- HfNiSi in F-43m, (110) surface, 8.1 Å film: GGA-PBE VBM depth below vacuum 4.00 eV
- EuCo2As2(101) in I4/mmm, 11.1-Å-thick slab: GGA-PBEsol electron work function 4.57 eV
- Ga2NAs, (11-20) thin film, ≈7-Å-thick layer with the outermost As substituted by P, indices in the ordered crystal's lattice basis: HSE electron affinity 4.13 eV
- trinickel disulphide (Ni3S2) in R32, (0001)-oriented surface, 9.3-Å-thick slab: GGA-PBEsol mean nearest-neighbour (NN) spacing 2.191 Å, film thickness t from the outermost nuclear positions 8.210 Å, minimum interatomic distance 2.149 Å
- potassium bismuth disulfide (KBiS2) in R-3m, Sb_S defect, substituted fraction x = 1/14: HSE calculated widest band gap in the vicinity of the Fermi level 1.177 eV, calculated energy of the lowest unoccupied state relative to the highest occupied state 0.498 eV, maximum atom-resolved spin moment 0.239 μB; vs observed: undoped KBiS2 (R-3m): band gap 1.55 eV (powder, diffuse reflectance)
- hcp osmium, Ag_Os defect, 2.78% Ag-doped, under +1.5% (0001) epitaxial strain: r²SCAN density of states N(E) averaged over approximately EF ± 0.4 eV 0.566 states/eV per atom
- B1 lead monosulfide, neutral Va_Pb defect, supercell size: 32 atoms: GGA-PBE average outward relaxation of the first-neighbor shell around the defect 0.101 Å, displacement d_max of the most displaced host atom 0.101 Å
- HfZrTi2N4 in I-4m2, Mo substituting for Ti (site 1 of 2), 1 in 8: r²SCAN density of states N(E) averaged over approximately EF ± 0.4 eV 0.394 states/eV per atom
- ZrTi3O8 in Cmmm, neutral Va_Zr defect, 48-atom cell, μi = μi(pure element): PET-OMat-S (machine-learned potential) formation energy 15.10 eV
- Na4SiGeS4O2 in Cm: GGA-PBE D_calc 2.300 g/cc, mean nearest-neighbour (NN) spacing 2.168 Å, lattice constant a 7.006 Å, lattice parameter b 13.37 Å, c 5.439 Å, β (conventional cell) 90.72 °
- CuGaSeS in P4/mmm: SevenNet-0 (machine-learned potential) volume 17.6 Å3/atom
- Al2SeS in P6_3mc, free-standing 2D crystal, 2 monolayers: PET-OMAD-S+D3(BJ) (machine-learned potential) energy of cleavage 0.44 J m-2